Simulation summary

According to r2SCAN, the (100) surface of Ni2MnGa (I4/mmm) (7.5 Å film) has an E_vac − E_F of 4.44 eV.
According to PBEsol, the (110) surface of In3Al2P5 (C2/m) (14.1 Å film) has an E_vac − E_F of 4.93 eV.
At the r2SCAN level, the (110) surface of MgLa₃Pt₂AuIn₂ (Amm2, no. 38) (8.0-Å-thick slab) shows an E_vac − E_F of 3.09 eV.
According to MGGAC, the (112̄0) surface of Fe (P6/mmm, no. 191) (9.5-Å-thick slab) (remark: doubtful) has an E_vac − E_F of 5.15 eV. In experiments on Fe (Im-3m), the work function is 4.81 eV.
At the r2SCAN+SOC level, the (001) surface of intermetallic TaW₂Mo₈ (C2/m, no. 12) (11.9-Å-thick slab) shows an E_vac − E_F of 3.98 eV.
At the optB88-vdW level, a slab cut parallel to the (110) plane of intermetallic NbWMo (thickness ≈ 8 Å, indexed as {10-10} in the underlying hexagonal cell, Ta substituted for the outermost W) shows an E_vac − E_F of 4.05 eV.
According to TASK, a (110) film of Ru3Ir2NiAl2 (about 8 Å thick (on the ordered crystal's own axes)) has an E_vac − E_F of 4.77 eV.
According to HSE06, the (100) surface of intermetallic ScZrBi (P4/nmm, no. 129) (10.6-Å-thick slab) has an E_vac − E_F of 3.75 eV.
According to PBEsol, the (101̄0) surface of intermetallic Ca₂Cu₃Ga (P6₃/mmc, no. 194) (4.6-Å-thick slab) has an E_vac − E_F of 2.72 eV.
At the HSE12s level, the (101̄0) surface of intermetallic YNi₂In (P6₃/mmc, no. 194) (7.5-Å-thick slab) shows an E_vac − E_F of 3.51 eV.
According to HSE06, the (101̄0) surface of YPd₂Si (yttrium palladium silicide) (P6₃/mmc, no. 194) (7.3-Å-thick slab) has an E_vac − E_F of 3.66 eV.
At the r2SCAN+rVV10 level, the (100) surface of La2Ni2Sn (P4/mbm) (11.2 Å film) shows an E_vac − E_F of 2.47 eV.
According to HSE06, the (100) surface of ZrS (zirconium sulfide) (P4/nmm, no. 129) (8.9-Å-thick slab) has an E_vac − E_F of 3.13 eV.
At the r2SCAN level, the (112̄0) surface of intermetallic BaPtZnIn (R3m, no. 160) (9.0-Å-thick slab) shows an E_vac − E_F of 3.16 eV.
According to PBEsol, a slab cut parallel to the (110) plane of intermetallic LaY₃In₂ (thickness ≈ 9 Å, indexed as {10-10} in the underlying hexagonal cell, Pb substituted for the outermost In) has an E_vac − E_F of 3.49 eV.
According to PBEsol, the (100) surface of LaMnSi (lanthanum manganese silicide) (P4/nmm, no. 129) (8.0-Å-thick slab) has an E_vac − E_F of 2.92 eV. Experiment gives LaMnSi (P4/nmm) a work function of 3.2 eV.